DFT results

Within optB88-vdW, rhombohedral ordered SrSe0.5Te0.5 (R-3m, rhombohedral) is found to have a computed energy band gap of 1.77 eV.
monoclinic SnSrN2O8 (C2/m, monoclinic) was studied in DFT-r2SCAN, where its computed energy band gap equals 3.41 eV.
Within HISS+SOC, monoclinic YGaK2O4 (P2/m, monoclinic) (using the K2GaInO4 cell parameters) is found to have a computed energy band gap of 5.73 eV.
Within DFT-r2SCAN, tetragonal Al2GaPAs2 (I-4m2, tetragonal) ((001) in-plane biaxial strain of +2.4%) is found to have a computed energy band gap of 1.53 eV.
tetragonal Cu3Rh2 (I4/mmm, tetragonal) was studied in DFT-r2SCAN, where its computed energy band gap equals 0.00 eV.
Within DFT-HSE06, Cd3Zn3SeTe5 (P3m1) (at 2 GPa) is found to have a computed energy band gap of 1.20 eV.
Within DFT (LDA), K2NiF4-type Rb2MgF4 (I4/mmm) is found to have a computed energy band gap of 6.16 eV.
Within WC, tetragonal PtRh2Co (I-4m2, tetragonal) is found to have a computed energy band gap of 0.00 eV.
Within TASK, tetragonal Hg2AgBTe4 (I-4, tetragonal) is found to have a computed energy band gap of 0.25 eV.
Within GW (G₀W₀@r2SCAN), trigonal TiNaKF6 (P312, trigonal) ((10-10) in-plane biaxial strain of +2%) is found to have a computed energy band gap of 9.91 eV.
rhombohedral Fe2O3 (iron sesquioxide) (R-3c, rhombohedral) was studied in BLYP, where its computed energy band gap equals 0.00 eV. Experiment gives Fe2O3 (R-3c) a band gap of 2.2 eV (α, pure).
Within DFT-HSE06, triclinic RbSeO4 (P-1, triclinic) (using the KSeO4 cell parameters) is found to have a computed energy band gap of 5.88 eV.
orthorhombic ordered InP0.75Sb0.25 (Pmm2, orthorhombic) was studied in HSE12s, where its computed energy band gap equals 0.59 eV.
Within GW (G₀W₀@r2SCAN), orthorhombic SiC (carborundum) (Pmm2, orthorhombic) is found to have a computed energy band gap of 1.41 eV. When SiC (6H, P63mc) is measured, the band gap is 3.02 eV.
hexagonal gallium(II) telluride (P63/mmc, hexagonal) ([11-20], [1-100] shear strain component = +5.4%) was studied in r2SCAN+D3(BJ), where its computed energy band gap equals 0.35 eV. In the lab, GaTe (P63/mmc) shows a smallest direct gap of 1.45 eV (film, optical transmission).
Within HISS, hexagonal AlZr4AsN2 (P-6m2, hexagonal) (using the Ti4AlAsN2 cell parameters) is found to have a computed energy band gap of 0.00 eV.
Within sX-LDA, cubic RhPdNb6 (Pm-3, cubic) is found to have a computed energy band gap of 0.00 eV.
Within N12-SX, rhombohedral TiMgSe3 (R-3, rhombohedral) is found to have a computed energy band gap of 1.08 eV.
Within DFT-r2SCAN, ZnS (P63mc) (at 10 GPa) is found to have a computed energy band gap of 3.19 eV. Measurements on ZnS (zinc blende, F-43m) at ambient pressure find a band gap of 3.68 eV (direct, bulk).
Within DFT-HSE06, tetragonal ordered Sn0.25Si0.75 (P-4m2, tetragonal) (+1.5% uniaxial deformation along [100]) is found to have a computed energy band gap of 0.79 eV.
Within HLE16, Al2BPAs2 (P3m1) (-0.5% biaxial strain in the (0001) plane) is found to have a computed energy band gap of 0.64 eV.
tetragonal Cd5ZnNi4Pd2 (I4/mmm, tetragonal) (external pressure of 3 GPa) was studied in HSE12s, where its computed energy band gap equals 0.00 eV.
orthorhombic AuIn4Sb5 (Imm2, orthorhombic) (using the In4GaSb5 cell parameters) was studied in optB88-vdW, where its computed energy band gap equals 0.00 eV.
orthorhombic In3PtLa (Fmm2, orthorhombic) was studied in DFT-HSE06, where its computed energy band gap equals 0.00 eV.
tetragonal CdPtW (P4/nmm, tetragonal) ((001) in-plane biaxial strain of +1.5%) was studied in DFT-HSE06, where its computed energy band gap equals 0.00 eV.
Within evGW0@r2SCAN, monoclinic SnCdAg2STe3 (Cm, monoclinic) (-1% uniaxial deformation along [010]) is found to have a computed energy band gap of 0.50 eV.
Within optB88-vdW, cubic ZnCuRuV (F-43m, cubic) is found to have a computed energy band gap of 0.00 eV.
rhombohedral AlPtSr2 (R3m, rhombohedral) (-1% uniaxial deformation along [11-20]) was studied in HISS, where its computed energy band gap equals 0.00 eV.
Ga3AlP4 (P-4m2) (+1.5% biaxial strain in the (001) plane) was studied in LDA+SOC, where its computed energy band gap equals 1.26 eV.
Within HSE06+D3(BJ), trigonal PtHf2S5Se (P3m1, trigonal) (-1% uniaxial deformation along [1-100]) is found to have a computed energy band gap of 0.94 eV.
NaLiMgS2 (P3m1) was studied in MS1, where its computed energy band gap equals 3.84 eV.
orthorhombic CuMn3Ni4 (Fmm2, orthorhombic) was studied in AM05, where its computed energy band gap equals 0.00 eV.